{"compound": "hexagonal AuSn", "space_group": "P-6m2", "system": "using the AuAl cell parameters", "method": "GGA-PBEsol", "density of states within about 0.2 eV of the Fermi energy [states/eV per atom]": 0.450}
{"compound": "triclinic Ba2LaRuO6", "space_group": "P-1", "system": "external pressure of 8 GPa", "method": "r2SCAN+D3(BJ)-ATM", "remark": "not the ground state", "net spin moment [μB/atom]": 0.30}
{"compound": "tetragonal NiAu2Si", "space_group": "I4/mmm", "method": "HSE", "min. optical phonon freq. at Γ (imag. as negative) [cm^-1]": -81.35}
{"compound": "tetragonal CaTi2Ir2", "space_group": "I4/mmm", "method": "GGA-PBEsol", "basal-plane ρλ [10⁻¹⁶ Ω m²]": 16.80, "bulk resistivity × MFP, c direction [10⁻¹⁶ Ω m²]": 13.25, "VRH Poisson's ratio": 0.379, "aggregate compressional wave velocity VP [km/s]": 4.531, "polycrystalline transverse sound velocity [km/s]": 1.998, "Debye temperature from elastic wave velocities [K]": 251.6}
{"compound": "rhombohedral Sc3Bi2", "space_group": "R-3m", "method": "DFT-LDA", "cell volume per atom [Å³ per atom]": 25.3}
{"compound": "Na2YAuI5Br", "space_group": "P1", "method": "r²SCAN", "computed band gap [eV]": 2.78}
{"compound": "B20 nickel monosilicide", "space_group": "P213", "system": "[001] axis strained uniaxially by -1.2%", "method": "GGA-PBEsol", "cell volume per atom [Å³ per atom]": 11.1, "measured": "unstrained NiSi (Pnma): volume 12.09 Å³/atom (diffraction)"}
{"compound": "orthorhombic Ca2PF", "space_group": "Pmmn", "method": "r²SCAN", "computed band gap [eV]": 1.44}